DFT results

DFT (LDA) run on Ca3Ga3O14Si2Ta [P321] finished: computed band gap = 4.0 eV
DD-r2SCANH+SOC run on CsGaInO4Rb [I-4], 6 GPa finished: computed band gap = 5.6 eV
HISS run on roquesite (CuInS2) finished: computed band gap = 1.7 eV [measured: band gap = 1.53 eV (chalcopyrite, 300 K)]
HSE06+D3 run on SbF3 [Ama2], at 1 GPa finished: computed band gap = 5.6 eV [measured: SbF3 (Ama2) at ambient pressure: optical gap = 4.3 eV (UV-vis-NIR absorption edge)]
DFT (LDA) run on LaAlCN2O2 [P3m1] finished: computed band gap = 2.6 eV
r2SCANh run on HIOSr [P6_3mc], 1.5 GPa finished: computed band gap = 4.9 eV
hybrid DFT (HSE06) run on F6H3K2Na [C2/m] finished: computed band gap = 8.8 eV
hybrid DFT (HSE06) run on MoSi8W2Zr [Pmmm] finished: computed band gap = 0.0 eV
HSE06+D3 run on At2Ca2ClF [P-4m2] finished: computed band gap = 4.1 eV
DFT-PBEsol run on In3La3Rh2 [P-62m], lattice parameters set to Sc3Rh2In3 values finished: computed band gap = 0.0 eV
HSE06+D3(BJ) run on HfTe2 [P6_3mc], 1.5 GPa finished: computed band gap = 0.0 eV
TPSS run on Mo4NbRu [Cmm2] finished: computed band gap = 0.0 eV
hybrid DFT (HSE06) run on Cd3Hg2Se7Zn2 [R3m] finished: computed band gap = 0.8 eV
HISS+SOC run on Al6AsP2Sb3 [P3m1] finished: computed band gap = 0.9 eV
hybrid DFT (HSE06) run on RhSn2 [I4/mcm], +2% (001) biaxial strain finished: computed band gap = 0.0 eV [measured: unstrained RhSn2 (C16, I4/mcm): band gap = 0 eV (a metal, no gap)]
HISS run on Cd3Si2Sn2Sr2Zn [C2] finished: computed band gap = 0.0 eV
r2SCAN+SOC run on CuSr [R-3m], uniaxial strain ε = -3% along [0001] finished: computed band gap = 0.0 eV
BEEF-vdW run on CGe4Sn3 [P3m1], 6 GPa finished: computed band gap = 0.0 eV
DFT-PBEsol run on CrIr3Mn3V [P-6m2], [11-20] axis strained by +2%, remaining dimensions unchanged (remark: doubtful) finished: computed band gap = 0.0 eV
r2SCAN+D4 run on GaAlAsSb [P3m1], -3.6% biaxial strain in the (0001) plane finished: computed band gap = 0.4 eV
rev-vdW-DF2 run on HgTa5 [P4/mmm] finished: computed band gap = 0.0 eV
DFT (LDA) run on stannite-type CdCu2SnTe4, uniaxial strain ε = +2.25% along [100] finished: computed band gap = 0.0 eV
HISS run on Cl [Cmce], 4 GPa finished: computed band gap = 5.0 eV
TM run on GeLi2Se3 [Imm2], -1% (001) biaxial strain finished: computed band gap = 0.8 eV
HSE12 run on 1T-MoTe2 [P-3m1] finished: computed band gap = 0.0 eV [measured: MoTe2 (2H hexagonal, P63/mmc): band gap = 0.83 eV]
HSE12s run on YAuZnAl2 [I4mm] finished: computed band gap = 0.0 eV
hybrid DFT (HSE06) run on CsCl-type AlRu, +4.5% [001]/[110] shear strain finished: computed band gap = 0.0 eV [measured: unstrained AlRu (Pm-3m): band gap = 0 eV (metallic, no gap)]
hybrid DFT (HSE06) run on Cu2GeHgS2Te2 [C2], +1% (010) biaxial strain finished: computed band gap = 0.7 eV
DFT-PBEsol run on Cs2HgGeSe4 [I-42m] finished: computed band gap = 1.5 eV
vdW-DF3-opt1 run on CuGaSn [F-43m] finished: computed band gap = 0.0 eV
evGW0@r2SCAN run on As2H2O6Ti [P-3] finished: computed band gap = 5.4 eV
DFT (r2SCAN) run on PbBi2SnO6 [R3] finished: computed band gap = 2.6 eV